Computed values

When the cadmium hafnium oxide Cd$_{2}$HfO$_{4}$ (C2/m) is calculated with LDA, the computed bandgap is 1.85 eV.
When ZrTi$_{2}$Pd$_{3}$Zn$_{6}$ intermetallic (Imm2) is calculated with N12, the computed bandgap is 0.00 eV.
When Ba$_{2}$Al$_{3}$Ag intermetallic (R$\bar{3}$m) is calculated with TPSS, the D(E) averaged from about 0.2 eV below to about 0.2 eV above E$_{F}$ is 0.565 states/eV per atom.
When SrLaNaSSe2 (Cmcm) is calculated with PET-OMAD-S (machine-learned potential), the compression modulus is 39 GPa.
We ran GGA-PBEsol on MnFe$_{2}$In intermetallic (Fm$\bar{3}$m) (remark: not the ground state) and found that its ΔE$_{f}$ is 0.28 eV/atom.
We ran MACE-MPA-0 (machine-learned potential) on Pb$_{3}$Mg$_{3}$Se$_{5}$Te (P3m1) (at the lattice parameters of Cd$_{3}$Mg$_{3}$Se$_{5}$Te) (remark: without LO-TO splitting) and found that its maximum zone-center phonon frequency (no LO-TO splitting) is 314 cm-1.
When ordered In$_{0.5}$Ga$_{0.5}$S (R3m) (ε$_{biax}$ = -1% in the (0001) plane) is calculated with PBE0, the computed bandgap is 2.85 eV.
We ran GGA-PBEsol on the lanthanum iron fluoride LaFeF$_{6}$ (Fm$\bar{3}$m) (ε$_{biax}$ = +1.6% in the (110) plane) and found that its magnetization M is 0.62 μB/atom.
When Pt5Cd (P4/mmm) is calculated with optB88-vdW, the computed bandgap is 0.00 eV.
When the rubidium vanadium chloride RbVCl$_{6}$ (C2/m) is calculated with PET-OMat-S (machine-learned potential) (remark: doubtful: it relaxed to a cell whose proportions differ from the given one's by over 8%), the min. optical phonon freq. at Γ (imag. as negative) is 29.66 cm-1.
We ran HSE06+BSE on ordered Sn$_{0.25}$Si$_{0.75}$O$_{2}$ (P2/m) and found that its refractive index at 589 nm including excitonic effects is 1.844.
We ran PET-OMat-S (machine-learned potential) on Pd$_{2}$AuIn intermetallic (P4/mmm) and found that its min. optical phonon freq. at Γ (imag. as negative) is 90.89 cm-1.
We ran HSE on ordered Pt$_{5}$Si$_{0.5}$Ge$_{0.5}$ (P$\bar{1}$) and found that its V/N is 15.1 Å³ per atom.
When V2Co3Ni (Cmmm) is calculated with HSE, the V/N is 10.8 Å³ per atom.
We ran GGA-PBEsol on the zirconium nitride Zr$_{4}$N$_{3}$ (I4/mmm) and found that its elastic stiffness coefficient c$_{33}$ is 390.7 GPa, its elastic stiffness coefficient c$_{44}$ is 120.8 GPa, its Poisson's ratio from the Hill-averaged bulk and shear moduli is 0.293, its aggregate compressional wave velocity V$_{P}$ is 7.129 km s⁻¹, its polycrystalline shear wave velocity is 3.857 km s⁻¹ and its θ$_{D}$ from the mean sound velocity is 537.7 K.
We ran N12 on CuPtAl$_{2}$ intermetallic (Cmmm) and found that its D(E) averaged from about 0.2 eV below to about 0.2 eV above E$_{F}$ is 0.237 states/eV per atom.
When Sr$_{2}$InSbO$_{6}$ (C2/m) is calculated with GW (G0W0@HSE06), the computed bandgap is 4.31 eV. In the lab, Sr2InSbO6 (P21/c) shows a band gap of 4.2 eV (powder, diffuse reflectance).
We ran r²SCAN on Mg$_{5}$PdIn intermetallic (P4/mmm) and found that its V/N is 21.1 Å³ per atom.
We ran rVV10 on Pb2STe (Pmn21) and found that its computed bandgap is 0.44 eV.
When SbAsS2F2 (Pmn21) is calculated with r2SCAN+rVV10, the hole effective mass m$_{h}$* harmonically averaged over directions is 0.988 m_0.
When CuAu2AsSe4 (I-42m) is calculated with HSE, the D(E) averaged from about 0.2 eV below to about 0.2 eV above E$_{F}$ is 0.035 states/eV per atom.
We ran vdW-DF-cx on epsilon1-Cu$_{3}$Ge (uniaxially strained by -1.5% along [001]) and found that its D(E) averaged from about 0.2 eV below to about 0.2 eV above E$_{F}$ is 0.268 states/eV per atom, its total energy per atom referenced to zero strain is 0.827 meV/atom and its stress along the uniaxial loading direction (positive for tension) is -1.531 GPa.
When Ru$_{2}$CoAl$_{4}$ intermetallic (R$\bar{3}$m) (uniaxially strained by +2% along [11$\bar{2}$0]) is calculated with PET-OMat-S (machine-learned potential), the total energy per atom referenced to zero strain is 3.322 meV/atom and the stress along the uniaxial loading direction (positive for tension) is 3.727 GPa.
We ran r2SCAN+rVV10 on the calcium lead iodide Ca$_{2}$PbI$_{6}$ (C2/m) and found that its effective mass of electrons is 0.61 m_0.
We ran GGA-PBEsol on SrCu$_{3}$ intermetallic (R$\bar{3}$m) and found that its θ$_{D}$ from the mean sound velocity is 266.0 K.
When zircon LuVO$_{4}$ (+2% strain along the [110] axis, no transverse cell relaxation) is calculated with DD-RSH-CAM+SOC, the computed direct band gap is 6.092 eV. In experiments on unstrained LuVO4 (I41/amd), the band gap is 3.87 eV (luminescence excitation spectra).
We ran rVV10 on ordered SnS0.5Te0.5Se (Cm) (remark: doubtful) and found that its hole effective mass m$_{h}$* harmonically averaged over directions is 0.465 m_0.
When Zr$_{3}$Mo$_{2}$ intermetallic (R$\bar{3}$m) is calculated with GGA-PBEsol, the elastic stiffness coefficient c$_{33}$ is 234.0 GPa, the elastic stiffness coefficient c$_{44}$ is 52.82 GPa, the Drude ħω_p (rms average over x, y and z) is 4.248 eV, the intraband plasma energy for polarisation parallel to the c axis is 5.280 eV, the direction-averaged ρλ is 10.64 10⁻¹⁶ Ω m² and the ρλ perpendicular to the c-axis is 13.76 10⁻¹⁶ Ω m².
We ran LDA on Cs$_{5}$AuO$_{2}$Te (P4/mmm) and found that its V/N is 35.4 Å³ per atom.
When the rubidium technetium fluoride RbTcF$_{6}$ (Fm$\bar{3}$m) (ε$_{biax}$ = +1% in the (110) plane) is calculated with WC (remark: without LO-TO splitting), the maximum zone-center phonon frequency (no LO-TO splitting) is 656 cm-1.
When CuLi intermetallic (Pm$\bar{3}$m) is calculated with HSE12s+SOC, the computed bandgap is 0.00 eV.
We ran HSE on ZrRu2Sn (Fm-3m) (remark: doubtful) and found that its computed direct band gap is 0.558 eV.